First-principles data

According to DFT (r2SCAN), fcc Ir [Fm-3m] (+2.4% uniaxial strain along [001]) has a basal-plane resistivity due to electron-phonon scattering at 300 K of 5.228 μΩ cm, a phonon resistivity ρph parallel to c at T = 300 K of 5.022 μΩ cm, a dimensionless electron–phonon coupling λel-ph of 0.457 and a conduction-electron mean free path at 300 K of 7.840 nm. In experiments on unstrained Ir (Fm-3m), the resistivity is 5.3 μΩ cm (298 K, near room temperature), the resistivity is 5.3 μΩ cm (293 K) and the electron–phonon coupling constant is 0.33 (by McMillan's formula, from Tc and Debye temperature, assuming mu* = 0.13).
According to DFT (r2SCAN), Au2Sc [I4/mmm] has a basal-plane resistivity due to electron-phonon scattering at 300 K of 9.576 μΩ cm, a phonon resistivity ρph parallel to c at T = 300 K of 11.22 μΩ cm, a dimensionless electron–phonon coupling λel-ph of 0.174 and a conduction-electron mean free path at 300 K of 16.80 nm.
According to DFT (PBEsol), delta′-niobium nitride [P63/mmc] (+2.4% biaxial strain in the (0001) plane, other dimensions held) has a basal-plane resistivity due to electron-phonon scattering at 300 K of 18.78 μΩ cm, a phonon resistivity ρph parallel to c at T = 300 K of 14.99 μΩ cm, a dimensionless electron–phonon coupling λel-ph of 0.220 and a conduction-electron mean free path at 300 K of 12.58 nm. Experimentally, unstrained NbN (Fm-3m) has an electron–phonon coupling constant of 0.906 (by McMillan's formula). Experimentally, unstrained NbN (phase not stated) has a resistivity of 78 μΩ cm.
According to DFT (PBEsol), CHfOTi [P4/mmm] (on the lattice of TiHfCN) has a basal-plane resistivity due to electron-phonon scattering at 300 K of 18.79 μΩ cm, a phonon resistivity ρph parallel to c at T = 300 K of 23.71 μΩ cm, a dimensionless electron–phonon coupling λel-ph of 0.704 and a conduction-electron mean free path at 300 K of 4.393 nm.
At the DFT (PBEsol) level, D022 niobium trialuminide [I4/mmm] (remark: doubtful) shows a basal-plane resistivity due to electron-phonon scattering at 300 K of 22.32 μΩ cm, a phonon resistivity ρph parallel to c at T = 300 K of 19.33 μΩ cm, a dimensionless electron–phonon coupling λel-ph of 0.066 and a conduction-electron mean free path at 300 K of 43.74 nm.
At the DFT (PBEsol) level, vanadium diantimonide [I4/mcm] shows a basal-plane resistivity due to electron-phonon scattering at 300 K of 65.38 μΩ cm, a phonon resistivity ρph parallel to c at T = 300 K of 53.21 μΩ cm, a dimensionless electron–phonon coupling λel-ph of 0.588 and a conduction-electron mean free path at 300 K of 2.870 nm.
At the DFT (PBEsol) level, AuGeLu [P63mc] (remark: doubtful) shows a basal-plane resistivity due to electron-phonon scattering at 300 K of 56.37 μΩ cm, a phonon resistivity ρph parallel to c at T = 300 K of 127.1 μΩ cm, a dimensionless electron–phonon coupling λel-ph of 0.155 and a conduction-electron mean free path at 300 K of 18.33 nm. When it is measured, the resistivity is 90 μΩ cm (polycrystal, 300 K).
At the DFT (PBEsol) level, Ru3Ir [P-6m2] shows a basal-plane resistivity due to electron-phonon scattering at 300 K of 7.079 μΩ cm, a phonon resistivity ρph parallel to c at T = 300 K of 8.134 μΩ cm, a dimensionless electron–phonon coupling λel-ph of 0.403 and a conduction-electron mean free path at 300 K of 7.791 nm.
According to DFT (PBEsol), C2TaTi [P4/mmm] has a basal-plane resistivity due to electron-phonon scattering at 300 K of 13.86 μΩ cm, a phonon resistivity ρph parallel to c at T = 300 K of 13.10 μΩ cm, a dimensionless electron–phonon coupling λel-ph of 0.476 and a conduction-electron mean free path at 300 K of 7.162 nm.
At the DFT (r2SCAN) level, blue gold (AuIn2) (+0.8% biaxial strain in the (001) plane) shows a basal-plane resistivity due to electron-phonon scattering at 300 K of 7.964 μΩ cm, a phonon resistivity ρph parallel to c at T = 300 K of 8.286 μΩ cm, a dimensionless electron–phonon coupling λel-ph of 0.419 and a conduction-electron mean free path at 300 K of 14.77 nm. When unstrained AuIn2 (Fm-3m) is measured, the resistivity is 8 μΩ cm (295 K, quoted from Jan et al.) and the resistivity is 6.3 μΩ cm (273 K).
At the DFT (r2SCAN) level, γ-titanium aluminide [P4/mmm] (at 6 GPa) shows a basal-plane resistivity due to electron-phonon scattering at 300 K of 13.19 μΩ cm, a phonon resistivity ρph parallel to c at T = 300 K of 23.81 μΩ cm, a dimensionless electron–phonon coupling λel-ph of 0.380 and a conduction-electron mean free path at 300 K of 6.561 nm. Experiment gives TiAl (phase not stated) at ambient pressure a resistivity of 48.5 μΩ cm (fused sample).